{"formula": "SrCd2F6", "sg": "P-3m1, trigonal", "xc": "revPBE+D3(BJ)", "computed lowest direct bandgap [eV]": 4.114}
{"formula": "CdS", "sg": "P63/mmc, hexagonal", "experiment": "CdS (hexagonal, P63mc): band gap 2.42 eV", "xc": "hybrid DFT (HSE06)", "computed lowest direct bandgap [eV]": 1.625}
{"formula": "ordered W0.5Mo0.5SSe", "sg": "Cm, monoclinic", "case": "strained +3.6% in shear between [010] and [001]", "experiment": "W0.5Mo0.5SSe (alloy, P63/mmc): optical gap 1.74 eV (nanostructure, UV-Vis absorbance)", "xc": "PBE0@PBE", "computed lowest direct bandgap [eV]": 2.536}
{"formula": "GaBNAs", "sg": "P-6m2, hexagonal", "case": "pressure: 0.5 GPa", "xc": "PBEsol+D3(BJ)", "remark": "doubtful: it relaxed to a cell whose proportions differ from the given one's by over 8%", "computed lowest direct bandgap [eV]": 0.450}